When bismuth nickelate (BiNiO$_3$) (space group #146) is calculated with r2SCAN+U, the V/N is 12.3 Å³ per atom. We ran r2SCAN+rVV10 on Co$_2$Cs$_2$Te$_2$Cl (space group #139) and found that its V/N is 29.0 Å³ per atom. In experiments on PbO (P4/nmm), the volume is 19.65 Å³/atom (30 K, diffraction). When lead(II) oxide (PbO) (space group #225) is calculated with r²SCAN, the V/N is 17.7 Å³ per atom. Measurements on FeGa2S4 (P-3m1) find a volume of 19.91 Å³/atom (diffraction). When iron thiogallate (FeGa$_2$S$_4$) (space group #82) is calculated with r2SCAN+rVV10, the V/N is 20.8 Å³ per atom.